BaCu2GeS4 (P3121): calculated and measured properties

### Lattice constant a
| source | value | notes |
|---|---|---|
| expt. | 6.209 Å | single crystal, 296 K, single-crystal X-ray diffraction |
| DFT-r2SCAN | 6.226 Å | calculated |

### Band gap
| source | value | notes |
|---|---|---|
| expt. | 2.47 eV | powder |
| expt. | 2.49 eV | UV-vis diffuse reflectance |
| HISS, on the r2SCAN structure | 2.86 eV | calculated |
| GLLB-SC | 2.37 eV | calculated |
| optB88-vdW | 0.93 eV | calculated |
| DFT-HSE06 | 2.39 eV | calculated |
| r2SCAN's gap plus its shift to 300 K, by r2SCAN's harmonic phonons, and in part a learned potential's expansion of a structure that it relaxed and DFT didn't, on the r2SCAN structure | 1.23 eV | calculated |
| DFT-PBEsol | 1.06 eV | calculated |
| revPBE | 0.87 eV | calculated |
| SCAN | 1.31 eV | calculated |
| PBE+D3 | 1.09 eV | calculated |
| DFT-PBE | 0.91 eV | calculated |
| PBE0 | 3.16 eV | calculated |
| r2SCANh | 2.27 eV | calculated |
| HSE06 with spin-orbit coupling, on the r2SCAN structure | 2.38 eV | calculated |
| DFT (LDA) | 0.98 eV | calculated |

### Lattice constant c
| source | value | notes |
|---|---|---|
| expt. | 15.52 Å | single crystal, 296 K, single-crystal X-ray diffraction |
| DFT-r2SCAN | 15.46 Å | calculated |